DFT results

MACE-MPA-0 (machine-learned potential) gives tetragonal barium titanium oxide (P4mm, #99) a volume of 13 Å³ per atom. In the lab, it shows a volume of 12.86 Å³/atom (diffraction).
MACE-MPA-0 (machine-learned potential) gives ordered Ga$_{0.5}$Al$_{0.5}$As$_{0.5}$Sb$_{0.5}$ (P3m1, #156) (at 4 GPa) a volume of 25 Å³ per atom.
LDA gives Zn3InAlO6 (R3m) (-1% biaxial strain in the (0001) plane) a volume of 11 Å³ per atom.
SevenNet-l3i5+D3(BJ) (machine-learned potential) predicts that ZrSi$_2$O$_6$ (C2, #5) has a volume of 15 Å³ per atom.
PET-OMAD-S+D3(BJ) (machine-learned potential) gives InGaAlAs$_3$ (Cm, #8) a volume of 24 Å³ per atom.
PBE+U predicts that BaLuMn$_2$O$_6$ (Cmmm, #65) has a volume of 12 Å³ per atom.
GGA-PBE gives Al$_3$CuS$_3$Te$_2$ (P$\bar{6}$2m, #189) a volume of 28 Å³ per atom.
r²SCAN predicts that BaSrHfZrO6 (P2/m) has a volume of 14 Å³ per atom.
MACE-MPA-0 (machine-learned potential) predicts that Zn$_3$As$_2$O$_8$ (C2/c, #15) has a volume of 15 Å³ per atom. When Zn3As2O8 (P21/c) is measured, the volume is 13.25 Å³/atom (diffraction).
CHGNet 0.3.0 (machine-learned potential) predicts that Mg3CdO4 (Pm-3m) has a volume of 11 Å³ per atom.
GGA-PBEsol predicts that TiCr3Al2C2 (P3m1) (-1.2% uniaxial strain along [11-20]) has a volume of 11 Å³ per atom.
SevenNet-l3i5 (machine-learned potential) gives ordered Cd$_{0.5}$Hg$_{0.5}$O (P4/mmm, #123) (+0.75% uniaxial strain along [100]) a volume of 14 Å³ per atom. In experiments on unstrained Cd0.5Hg0.5O (C2/m), the volume is 15.04 Å³/atom (diffraction).
MACE-MPA-0 (machine-learned potential) gives Pt$_2$NiCu$_3$ (P$\bar{3}$m1, #164) (-2% biaxial strain in the (0001) plane) a volume of 13 Å³ per atom.
GGA-PBEsol gives cubic molybdenum monocarbide (at 10 GPa) a volume of 10 Å³ per atom.
revTPSS gives RuNi$_3$Ge$_2$Si$_2$ (Pm, #6) (-3% biaxial strain in the (001) plane) a volume of 12 Å³ per atom.
SevenNet-0 (machine-learned potential) gives zabuyelite (dilithium carbonate) (C2/c, #15) (+0.8% biaxial strain in the (001) plane) a volume of 10 Å³ per atom. In experiments on unstrained Li2CO3 (C2/c), the volume is 9.74 Å³/atom (diffraction).
GGA-PBE gives NbGe (Fm$\bar{3}$m, #225) a volume of 18 Å³ per atom.
r²SCAN predicts that In$_2$GaAsSb$_2$ (Pmn2$_1$, #31) has a volume of 31 Å³ per atom.
MACE-MPA-0+D3(BJ) (machine-learned potential) gives ordered In$_{0.5}$Ga$_{0.5}$Se$_{0.5}$Te$_{0.5}$ (P$\bar{3}$m1, #164) (+2% biaxial strain in the (0001) plane) a volume of 30 Å³ per atom.
GGA-PBE gives 1T-rhodium ditelluride (P$\bar{3}$m1, #164) a volume of 26 Å³ per atom. When RhTe2 (Pa-3) is measured, the volume is 22.27 Å³/atom (diffraction).
GGA-PBEsol gives PdCoSi$_4$ (P4/mmm, #123) (+2.25% biaxial strain in the (001) plane) a volume of 14 Å³ per atom.
LDA predicts that RuGe (Pm$\bar{3}$m, #221) has a volume of 13 Å³ per atom.
GGA-PBE predicts that CdZn$_2$Sb$_2$ (P$\bar{3}$m1, #164) has a volume of 25 Å³ per atom.
r²SCAN predicts that PbSiGe2 (P-4m2) (-0.5% biaxial strain in the (001) plane) has a volume of 26 Å³ per atom.
LDA predicts that InAl2GaSe6 (R3) has a volume of 21 Å³ per atom.
GGA-PBEsol predicts that ilmenite-type MnNiO$_3$ (+1.6% biaxial strain in the (0001) plane) has a volume of 9 Å³ per atom.
RPBE+D3 gives InSe (F-43m) a volume of 36 Å³ per atom.
GGA-PBEsol predicts that TiWCSi (R3m, #160) has a volume of 13 Å³ per atom.
GGA-PBEsol gives Hf4N3 (I4/mmm) (-0.5% biaxial strain in the (001) plane) a volume of 13 Å³ per atom.
r²SCAN gives niobium monophosphide (NbP) (P$\bar{6}$m2, #187) (-1.5% biaxial strain in the (10-10) plane) a volume of 16 Å³ per atom.
PBE+U predicts that TmNi3Al4O12 (Im-3) has a volume of 9 Å³ per atom.
GGA-PBEsol predicts that ZnSbBiO (P4/nmm, #129) (at 3 GPa) has a volume of 19 Å³ per atom.